DFT results

Compound  Symmetry  System  Functional  Theoretical band-gap energy [eV]  experimental value
iodine monobromide (IBr)  No. 14  P = 4 GPa  HSE06+D3(BJ)  2.33  -
zirconium(IV) nitride (Zr3N4)  No. 166  (0001)-plane biaxial strain: +1.6%  GW (G0W0 from HSE06)  1.74  unstrained Zr3N4 (phase not stated): band gap 2.2 eV (approximate value)
ZrTa2CN2  No. 107  -  hybrid DFT (HSE06)  0.00  -
BeZnTeSe  P1  -  DD-RSH-CAM  2.91  -
NaICl2  C2/c  -1% biaxial strain in the (001) plane  PBE0  3.57  -
Cd2SePo  I-42d  -  vdW-DF2  0.00  -
kesterite copper zinc germanium sulfide  -  (100)-plane biaxial strain: +2%  DD-PBE0+SOC  1.59  unstrained Cu2ZnGeS4 (I-4): band gap 2.25 eV (single crystal, spectroscopic ellipsometry at room temperature)
boron nitride (BN)  No. 187  under uniaxial strain of -1.5% in the [1-100] direction  GFN1-xTB (tight binding)  4.01  unstrained BN (P-6m2): optical gap 6.04 eV (deep-UV cryogenic micro-photoluminescence of the exciton)
orthorhombic Sb2Se3  Pnma  -2% biaxial strain in the (100) plane  RS-DDH  1.18  unstrained Sb2Se3 (Pnma): band gap 1.2 eV (300 K)
Ru2AlGa  No. 123  -  r2SCAN+rVV10  0.00  -
Cs3AuI2  I4/mmm  -  DD-RSH-CAM  4.59  -
CuGe2Te3  No. 44  -  DFT (LDA)  0.00  -
YGeNO2  No. 74  -  DFT (r2SCAN)  2.04  -
ScCo2Sn  Fm-3m  at 10 GPa  DFT (LDA)  0.00  -
half-Heusler TiIrSb  -  -  hybrid DFT (HSE06)  1.73  optical gap 2.4 eV (diffuse reflectance)
Lu2ZnSb  No. 38  -  HISS+SOC  0.00  -